Calculations on WVS₄ (tungsten vanadium sulfide) (P6̄m2, No. 187) with PBE+D3(BJ) yield a DOS near E_F (about ±0.4 eV) of 0.296 states/eV per atom, an electron spin polarization in an energy window around E_F of -19.15 % and a largest atomic spin magnetic moment of 0.606 Bohr magnetons.
With DFT-PBE, we obtain for the (100) facet of intermetallic CoCu (C2/m, No. 12) (film thickness 20.6 Å) a DOS near E_F (about ±0.2 eV) of 0.973 states/eV per atom, an electron spin polarization in an energy window around E_F of -65.66 % and a largest atomic spin magnetic moment of 1.720 Bohr magnetons.
Calculations on a free-standing 2D crystal of ZrTe₂ (zirconium ditelluride) (P3̄m1, No. 164) (3L) with DFT (LDA) yield a workfunction of 5.11 eV.
With DFT-r2SCAN, we obtain for Ta₃AlCN₃ (Pmm2, No. 25) a mass density of 12.52 g/cm³, a mean nearest-neighbor separation of 2.117 Å, a cell parameter a of 3.035 Å, a b-axis length of 4.348 Å, a cell length c of 6.271 Å and a Ta–neighbour distance averaged over the 6 closest atoms of 2.212 Å.
Calculations on a S_P center (site 3 of 6) in Nb₄CP₃ (P3m1, No. 156) (S doping level: 16.7%) with DFT-PBE yield a DOS near E_F (about ±0.4 eV) of 0.505 states/eV per atom.
Calculations on a Mg_Al center in ordered Ga₀.₅Al₀.₅N (R3m, No. 160) (sublattice concentration 1/7) with DFT-PBEsol (remark: doubtful: the moment doesn't fit the electron count, so bands are partly filled on this k-mesh) yield a net spin magnetization integrated over the cell of 0.759 Bohr magnetons and a largest atomic spin magnetic moment of 0.088 Bohr magnetons.
With SevenNet-l3i5 (machine-learned potential), we obtain for VPd3Ni2Si3 (Amm2) an isotropic shear modulus μ (Hill approximation) of 41.18 GPa, an E_VRH of 114.9 GPa, a Poisson's ratio (Hill) of 0.395, a v_L (polycrystal) of 5.469 km s⁻¹, an aggregate shear-wave velocity V_S of 2.276 km s⁻¹ and an elastic Debye temperature θ_D of 323.8 K.
Calculations on the (112̄0) facet of layered LCO (film thickness 7.1 Å) with DFT-PBE yield a mean nearest-neighbor separation of 1.917 Å, a film thickness (nucleus to nucleus) of 5.548 Å and a minimum atomic pair distance r_min of 1.864 Å.
With revPBE, we obtain for the (001) surface of rock-salt HfN (Fm-3m) (6.8 Å film) a calculated E_gap of 0.00 eV. In the lab, bulk HfN (Fm-3m) shows a band gap of 0 eV (a metal, no gap).
With DFT (LDA), we obtain for Mg substituting for In (site 2 of 2) in In2GaP3 (P3m1) (1 in 8) (remark: doubtful: it includes the strain energy of another functional's geometry) a ΔE_sub of 0.14 eV.
With DFT-r2SCAN, we obtain for the (001) facet of intermetallic CoPt (P2/m, No. 10) (film thickness 19.4 Å) (remark: doubtful: it includes the strain energy of another functional's geometry) a surface energy σ of 1.79 J m⁻².
With DFT-r2SCAN, we obtain for Ta₂O₅ (tantala) (P2/m, No. 10) a calculated maximum bandgap in the neighbourhood of the Fermi energy of 2.588 eV and a calculated E_LUMO − E_HOMO of 2.588 eV. Experimentally, Ta2O5 (phase not stated) has a band gap of 4.2 eV (300 K).